compound & space group & system & method & remark & result & experiment \\
\hline
ordered Sb2S1.5Se1.5 & P2/m, no. 10 & 2D form, 3L & PBE+D3(BJ) & doubtful: the gap is so narrow that the bands may be inverted & directionally averaged hole effective mass (harmonic mean) 0.515 m_e & - \\
FPPbZn & P4/nmm, no. 129 & - & GGA-PBEsol & - & unit-cell edge length a 3.954 angstrom; c-axis lattice parameter 9.069 angstrom; density ρ 7.553 g/cc; nearest-neighbor distance averaged over all atoms 2.487 angstrom; minimum atomic pair distance r_min 2.469 angstrom & - \\
Sb4Se3Te3 & Pm & sheet, 1 layer & HSE06@PBE & - & theoretical band gap Eg 1.12 eV & bulk Sb2Se1.5Te1.5 (alloy): optical gap 0.09 eV (optical properties) \\
Mo4S2Se3Te3 & P3m1, no. 156 & substitutional bismuth on the tellurium site (Bi_Te) (site 1 of 3), 1 in every 9 substituted & rev-vdW-DF2 & - & unit-cell edge length a 3.341 angstrom; c-axis lattice parameter 26.64 angstrom; average distance from the dopant site to its 3 nearest neighbors 2.909 angstrom; volumetric strain based on volume per atom -0.029 % & - \\
(11-20) Al2CS surface & R3m, no. 160 & film thickness 6.9 Å & HSEsol & - & ionization potential 5.41 eV & - \\
Cu2CaO2 (copper calcium oxide) & I41/amd, no. 141 & substitutional nitrogen on the oxygen site (N_O), 25% N-doped & GGA-PBE & doubtful: the moment doesn't fit the electron count, so bands are partly filled on this k-mesh & total spin moment ms of the cell 0.897 μB; highest spin magnetic moment among all atomic sites 0.159 μB & - \\
O8Si2TaY & I-4m2, no. 119 & neutral missing oxygen atom (V_O) (site 1 of 2), relative to the pure elements, supercell of 36 atoms & RPBE & doubtful: it includes the strain energy of another functional's geometry & ΔEf 5.14 eV & - \\
MgGeO3 & C2/m & (100) surface, 10.7 Å film & GGA-PBEsol & - & E_vac − E_CBM 4.62 eV & - \\
(001) C49 Si2Zr surface & - & film thickness 3.7 Å & GGA-PBE & - & vacuum work function 4.25 eV & Si2Zr (Cmcm): work function 3.95 eV \\
GaVC2 (gallium vanadium carbide) & R3m, no. 160 & - & LDA & doubtful: it includes the strain energy of another functional's geometry & E_f 0.46 eV per atom & - \\
WMoB4 & R3m & (11-20) surface, 9.0 Å film & GGA-PBEsol & - & nearest-neighbor distance averaged over all atoms 1.900 angstrom; geometric slab thickness excluding atomic radii 7.673 angstrom; minimum atomic pair distance r_min 1.661 angstrom & - \\
TiGaSb & Fdd2 & (100) surface, 3.9 Å film & GGA-PBEsol & - & electronic DOS in a window of about ±0.2 eV centered on the Fermi energy 0.661 states/eV per atom & - \\
β-N4Si3 & P63/m, no. 176 & substitutional carbon on the nitrogen site (C_N) (site 1 of 2), 1 in every 16 substituted & GGA-PBEsol & doubtful & total spin moment ms of the cell 1 μB; highest spin magnetic moment among all atomic sites 0.225 μB & - \\
breithauptite (NiSb) & - & - & LDA & - & cell volume per atom 16.6 Å³ per atom & volume 17.22 Å³/atom (diffraction) \\
(11-20) CuPt-ordered In0.5Ga0.5Sb surface & - & film thickness 4.4 Å & LDA & - & nearest-neighbor distance averaged over all atoms 2.625 angstrom; geometric slab thickness excluding atomic radii 2.990 angstrom; minimum atomic pair distance r_min 2.574 angstrom & - \\
(001) ordered PtGe0.5Si0.5 surface & P21/c, no. 14 & film thickness 7.3 Å & r²SCAN+rVV10 & doubtful: it includes the strain energy of another functional's geometry & surface energy per unit area 1.62 J/m² & - \\
tetradymite-type Sb2SeTe2 & - & 2D form, 1-layer slab & r²SCAN+D3(BJ) & - & E_vac − E_CBM 4.13 eV & - \\
BaSr2O3 (barium strontium oxide) & P-3m1, no. 164 & (10-10) surface, film thickness 9.6 Å & GGA-PBE & - & ionization potential 2.56 eV & - \\
ordered In0.5Ga0.5N & P3m1, no. 156 & neutral missing indium atom (V_In), 36-atom supercell, -1% in-plane biaxial strain, (0001)-oriented in the ordered crystal's frame, pure-element reservoirs & GGA-PBE & - & ΔEf 5.54 eV & - \\
TiSi (titanium silicide) & Cmmm, no. 65 & - & r²SCAN & - & cell volume per atom 14.4 Å³ per atom & - \\
(100) ordered InP0.8Sb0.2 surface & I-4m2, no. 119 & film thickness 4.3 Å & GGA-PBEsol & - & ionization potential 4.72 eV & - \\
AsIn3P2 & Cm, no. 8 & neutral missing indium atom (V_In) (next to 2 As and 2 P), 30 atoms/cell & HSE & doubtful & total spin moment ms of the cell 3 μB & - \\
HfTiO4 & P21/m & (010) surface, 7.3 Å film & GGA-PBE & - & theoretical Eg^dir 3.526 eV & - \\
LiInTe2 (lithium indium telluride) & P3m1, no. 156 & neutral indium on the tellurium site (In_Te) (next to 3 In and 1 Li), relative to the pure elements, supercell of 36 atoms & optB88-vdW & doubtful: it includes the strain energy of another functional's geometry & ΔEf 1.72 eV & - \\
InAlPAs & Pm & (010) surface, 10.2 Å film & GGA-PBE & - & E_vac − E_CBM 4.25 eV & - \\
NbTiS4 (niobium titanium sulfide) & Pmn21, no. 31 & - & LDA & doubtful: it includes the strain energy of another functional's geometry & E_f -1.22 eV per atom & - \\
LaTaO4 (lanthanum tantalum oxide) & C2/m, no. 12 & (001) surface, film thickness 14.2 Å & GGA-PBE & - & surface energy per unit area 0.91 J/m² & - \\
YRu3B2 (yttrium ruthenium boride) & P6/mmm, no. 191 & substitutional phosphorus on the boron site (P_B), 25% P-doped & revPBE & - & electronic DOS in a window of about ±0.4 eV centered on the Fermi energy 0.567 states/eV per atom & - \\
ThSc3As4 (thorium scandium arsenide) & Pm-3m, no. 221 & - & SCAN & - & cell volume per atom 22.8 Å³ per atom & - \\
(100) rutile O2Ti surface & - & film thickness 9.3 Å & GGA-PBE & - & nearest-neighbor distance averaged over all atoms 1.856 angstrom; geometric slab thickness excluding atomic radii 8.915 angstrom; minimum atomic pair distance r_min 1.837 angstrom & - \\
O2Si & Pna21, no. 33 & - & GGA-PBEsol & - & cell volume per atom 15.1 Å³ per atom & O2Si (P3221): volume 12.56 Å³/atom (298 K, diffraction) \\
2H-SiC & P63mc & In substituting for Si, under -0.75% of biaxial strain in the (0001) plane, 1 in 18 & GGA-PBEsol & doubtful & substitutional energy 4.43 eV & - \\